- CsNaSe2 (Pmc21): hybrid DFT (HSE06) computed band gap 2.04 eV
- Hg3Te2Br2 (I2_13, cubic): hybrid DFT (HSE06) computed band gap 2.55 eV; vs observed: band gap = 2.7 eV (cubic)
- manganese aluminum silicide (MnAlSi) (Fdd2, orthorhombic): DFT (r2SCAN) computed band gap 0.86 eV
- praseodymium phosphide (Pr3P2) (R-3m, rhombohedral): r2SCAN+rVV10 (remark: 4f levels left out) computed band gap 0.00 eV
- lanthanum dititanate pyrochlore: hybrid DFT (HSE06) computed band gap 4.47 eV; vs observed: La2Ti2O7 (P21): optical gap = 4.0 eV
- potassium bismuth gold chloride (K24Bi7AuCl48) (P-1, triclinic): HSEsol computed band gap 1.87 eV
- francium protactinium sulfide (FrPaS3) (Pm-3m, cubic): r2SCAN+rVV10 computed band gap 1.45 eV
- TlMn15S15Cl (R3m, rhombohedral): hybrid DFT (HSE06) computed band gap 1.19 eV
- strontium beryllium germanide (Sr4Be4Ge19) (I-43m, cubic): hybrid DFT (HSE06) computed band gap 0.52 eV
- rubidium calcium fluoride (Rb4CaF6) (R-3c, rhombohedral): hybrid DFT (HSE06) computed band gap 8.11 eV
- rubidium beryllium fluoroborate (R32, rhombohedral): DFT (r2SCAN) computed band gap 6.76 eV; vs observed: optical gap = 8.18 eV (UV absorption edge)
- SbAs3O6 (P4332): hybrid DFT (HSE06) computed band gap 4.95 eV
- TcTe7S4O28 (P1): hybrid DFT (HSE06) computed band gap 3.48 eV
- AgCd30CmTe24S8 (Cm): hybrid DFT (HSE06) computed band gap 1.31 eV
- SrLaAsS (R3m, rhombohedral): hybrid DFT (HSE06) computed band gap 1.26 eV
- Zn7TlInGe7As16 (P1, triclinic): hybrid DFT (HSE06) computed band gap 0.69 eV
- LiGdSi2N4 (I-4, tetragonal): hybrid DFT (HSE06) computed band gap 5.13 eV
- zinc-blende aluminium arsenide (F-43m, cubic): hybrid DFT (HSE06) computed band gap 2.10 eV; vs observed: band gap = 2.16 eV
- scandium indium selenide (ScInSe2) (P6_3/mmc, hexagonal): hybrid DFT (HSE06) computed band gap 0.47 eV
- magnesium nickel titanium oxide (Mg16NiTi15O48) (R3, rhombohedral): evGW0 computed band gap 3.50 eV
- magnesium cadmium nickel oxide (Mg5Cd2NiO8) (P4/mmm, tetragonal): r2SCAN+U computed band gap 1.85 eV
- BaHgO2 (R-3m): hybrid DFT (HSE06) computed band gap 4.03 eV
- lanthanum magnesium tungsten oxide (La4Mg3W3O18) (P-1, triclinic): hybrid DFT (HSE06) computed band gap 4.39 eV
- RbK3Lu3HfO7N (Pmc2_1, orthorhombic): hybrid DFT (HSE06) computed band gap 3.95 eV